Computed values

- As4 Mn1 Si2 Zn1 (#82): r²SCAN V/N 22.0 A^3/atom
- As1 Ba1 Ge1 Ir2 (#107): r²SCAN V/N 21.7 A^3/atom
- alpha-FeSO4 (#63): HSE V/N 11.8 A^3/atom; vs expt.: FeSO4 (Pnma): volume = 11.81 Å³/atom (293 K, diffraction)
- Ba2 La2 Rh7 (#164): r²SCAN V/N 22.1 A^3/atom
- BaPdTe2 (Cmcm): r²SCAN+rVV10 V/N 33.6 A^3/atom
- As1 Cu1 Li1 O4 (#74): r²SCAN V/N 9.9 A^3/atom
- Cd1 Mg1 Mn2 O4 (#65): PBE+U V/N 11.5 A^3/atom
- Cl6 Fe2 Rb1 (#149): r²SCAN+U V/N 28.7 A^3/atom
- Eu1 Fe4 P12 (#204): r²SCAN V/N 13.9 A^3/atom
- Fe1 Re3 Sc2 (#194): r²SCAN V/N 16.5 A^3/atom
- Co4 Ge4 Mg3 (#71), ISPIN = 1: r²SCAN V/N 14.5 A^3/atom
- Pd3 Si1 (#62), ISPIN = 1: r²SCAN V/N 14.5 A^3/atom